Computed values

formula & symmetry & case & method & remark & magnetic moment [μB/atom] & observed \\
\hline
Co2PtSiGe & Amm2 & at 6 GPa & DFT (LDA) & - & 0.0 & - \\
Ba$_3$ScMn$_2$O$_9$ & P$\bar{3}$m1, trigonal & - & DFT-r2SCAN & not the ground state & 0.5 & - \\
Co$_2$Pd$_7$ & P$\bar{3}$1m, trigonal & - & DFT-PBEsol & - & 0.7 & - \\
U$_3$O$_8$ & Cmmm, orthorhombic & +1.5% biaxial strain in the (010) plane & HISS & - & 0.2 & - \\
CoCu2 & P-3m1 & +3% biaxial strain in the (0001) plane, other dimensions held & DFT-PBEsol & - & 0.5 & - \\
Mg$_2$ScNi$_9$ & R$\bar{3}$m, rhombohedral & - & DFT-PBEsol & - & 0.1 & - \\
Co$_4$RhNiAl$_6$ & Imm2, orthorhombic & -1% uniaxial strain along [001] & DFT-r2SCAN & - & 0.2 & - \\
Pd3RhNi & Cm & - & mBEEF & - & 0.7 & - \\
V2ReS3Se3 & Cm & on the lattice of Mo2ReS3Se3 & r2SCAN+D3(BJ) & - & 0.1 & - \\
Sc$_4$CoAg$_3$ & P4/mmm, tetragonal & +3.6% uniaxial strain along [001] & DFT-r2SCAN & - & 0.1 & - \\
FeCoMn4 & P21/m & - & DFT-r2SCAN & doubtful & 1.8 & - \\
W$_3$Cr$_3$C$_2$N$_4$ & P3m1, trigonal & on the lattice of Nb3Cr3C2N4 & HSE12s & - & 0.6 & - \\
AgMnTiS4 & Imma & +3% biaxial strain in the (001) plane & r2SCAN+rVV10 & - & 0.0 & - \\
DyLi$_2$Pb & Fm$\bar{3}$m, cubic & - & DFT (LDA) & - & 1.3 & - \\
TaCo$_2$Al & Fm$\bar{3}$m, cubic & - & OFR2 & - & 0.5 & saturation moment per atom = 0.375 μB (L2_1) \\
L21 NbCo$_2$Al & - & -1.5% uniaxial strain along [001] & DFT (LDA) & - & 0.4 & unstrained NbCo2Al (Fm-3m): saturation moment per atom = 0.3375 μB \\